First-principles data

Q: What does rev-vdW-DF2 give for MnNiSe2S2 (Cm)?
A: The V/N is 17 Å3/atom.

Task: estimate the HSE06 result for the (100) surface of Ta4MoC4 (I4/m) (3.5 Å film).
Answer: DOS near EF (about ±0.2 eV) 0.552 states/eV per atom

Q: What does PBEsol give for Ga substituting for Sn in Fe2MnSnN (P4/mmm) (25% Ga) (remark: doubtful: a reported test of magnetic order or of stability may not show what is said of it)?
A: The net spin magnetic moment per cell is 10.98 μB and the maximum site-projected spin moment is 1.124 μB.

Task: estimate the r2SCAN+rVV10 result for Zn-site Sn in β-MoZnO₄ (substitution level 1/4).
Answer: computed largest eigenvalue gap in the neighborhood of the Fermi level 2.509 eV and computed gap between the highest occupied and lowest unoccupied levels 0.017 eV
As measured, MoZnO4 (P2/c) has an optical gap of 3.17 eV (at an unstated temperature, by optical absorption, on a powder of microcrystals).

Q: What does r2SCAN give for a neutral Bi-on-Se antisite (site 1 of 2) in Sc4BiSe3 (Pmmm) (32-atom cell)?
A: The DOS near EF (about ±0.4 eV) is 0.547 states/eV per atom.

Task: estimate the r2SCAN result for a neutral N vacancy (site 3 of 4) in orthorhombic ordered Zr₁.₂₅Ti₀.₇₅N (Pmm2) (vs. pure elements, 36 atoms/cell).
Answer: formation energy E_f 4.5 eV

Q: What does r2SCAN0 give for a neutral N vacancy (site 1 of 4) in monoclinic ordered Sn₁.₅Si₁.₅N₄ (C2) (28-atom simulation cell)?
A: The computed gap between the highest occupied and lowest unoccupied levels is 1.858 eV, the net spin magnetic moment per cell is 0.999 μB and the maximum site-projected spin moment is 0.143 μB.

Task: estimate the AM05 result for a neutral Sb vacancy in Ba4SbTe2Br (I4/mmm) (40-atom cell).
Answer: computed largest eigenvalue gap in the neighborhood of the Fermi level 0.656 eV and computed gap between the highest occupied and lowest unoccupied levels 0.000 eV